Simulation summary

Co4B3 [#15]
functional: DFT-PBE
ΔH_f: -0.27 eV per atom

BiSeI (bismuth selenoiodide) [#62]
functional: DFT (LDA)
unit cell dimension a: 8.516 Å
cell length b: 4.163 Å
cell parameter along the c axis: 10.35 Å
volumetric mass density: 7.507 g cm⁻³
average nearest-neighbor distance: 2.894 Å
experiment: a = 8.707, b = 4.22, c = 10.584 Å (on the paper's own axes), density = 7.16 g/cm³ (298 K, X-ray)

ordered BaZr0.5Ti0.5O3 [#99]
functional: DFT-r2SCAN
remark: doubtful
atomic volume: 13.8 Å^3/atom

ordered Ta0.5Nb0.5C [#174], on the lattice of TaNbN2
functional: LAK
average DOS within approximately ±0.4 eV of the Fermi level: 0.435 states/eV per atom

Heusler TiFe2Sn [#225], -1% biaxial strain in the (001) plane
functional: DFT-PBEsol
lowest ω_opt(Γ) (< 0 if imaginary): 230.8 cm^-1

MgSc2C2 [#187]
functional: DFT-PBE
unit cell dimension a: 3.646 Å
cell parameter along the c axis: 6.838 Å
volumetric mass density: 2.917 g cm⁻³
average nearest-neighbor distance: 2.200 Å
minimum first-shell coordination distance d_min of Sc: 2.170 Å
first-shell Sc bond distance (max.): 2.497 Å

ordered Hf0.25Ti0.75O2 [#12], +2.4% shear strain between [001] and [010]
functional: DFT-r2SCAN
reciprocal of the direction-averaged inverse hole effective mass: 2.354 mₑ
E_strain: 2.421 meV atom⁻¹
shear stress τ: 2.956 GPa

SiGe5N8 [I-4]
functional: DFT-r2SCAN
remark: doubtful
reciprocal of the direction-averaged inverse hole effective mass: 1.480 mₑ